r2SCAN run on Zn₄Cd₂SeS₅ (space group P1, triclinic) finished: lowest ω_opt(Γ) (< 0 if imaginary) = 51.60 1/cm, average ε_∞ = 5.641, long-wavelength refractive index n_∞ averaged over polarisation directions = 2.375
HSE06 run on CrMnB₂ (space group Amm2, orthorhombic), on the lattice of WCrB2 finished: electronic density of states near the Fermi level (within about 0.2 eV) = 0.203 states/eV per atom, highest spin magnetic moment among all atomic sites = 3.606 Bohr magnetons
r2SCANh run on Ga₅N₂P₂As (space group Imm2, orthorhombic) finished: computed band gap = 1.37 eV
PBEsol run on InGeTe2 (space group R-3m), -1.5% biaxial strain in the (0001) plane finished: lowest ω_opt(Γ) (< 0 if imaginary) = 74.27 1/cm, phonon-limited basal-plane resistivity at room temperature = 34.53 uOhm cm, phonon-induced electrical resistivity in the c direction at room temperature = 33.69 uOhm cm, λ_ep = 0.765, average distance an electron travels between collisions at room temperature = 4.878 nm
PBEsol run on Zr₂P₂O (space group C2/m, monoclinic) finished: formation energy = -1.69 eV per atom
r2SCAN+D3(BJ) run on VTa₃C₂Si₂ (space group Pm, monoclinic) finished: formation energy = -0.51 eV per atom
PET-OMat-S+D3(BJ) (machine-learned potential) run on ordered Sc₀.₄In₀.₄Al₀.₂N (space group R-3m, rhombohedral), at 3 GPa finished: V/N = 11.1 Å3/atom
PBEsol run on BaZnCuSi (space group R3m) finished: electronic density of states near the Fermi level (within about 0.2 eV) = 0.595 states/eV per atom, ⟨v_F⟩ = 4.270 10⁵ m/s, Hill shear modulus = 29.79 GPa, E_Hill = 76.34 GPa, elastic constant C11 = 127.3 GPa, elastic constant C12 = 46.30 GPa
HSE06 run on AgYS₂ (space group P2/m, monoclinic) finished: computed band gap = 2.83 eV
r2SCAN+D3(BJ) run on NbHf₂Se₂Te₄ (space group P3m1, trigonal), +1.5% uniaxial strain along [11-20] (remark: without LO-TO splitting) finished: maximum zone-center phonon frequency (no LO-TO splitting) = 248 1/cm
MGGAC run on NbMg₂O₃ (space group Immm, orthorhombic), on the lattice of Mg2VO3 finished: electronic density of states near the Fermi level (within about 0.4 eV) = 0.332 states/eV per atom
vdW-DF2 run on wurtzite InAs (space group P6₃mc, hexagonal), +0.8% uniaxial strain along [0001] finished: V/N = 32.6 Å3/atom [experiment: unstrained InAs (F-43m): volume 27.79 Å³/atom (diffraction)]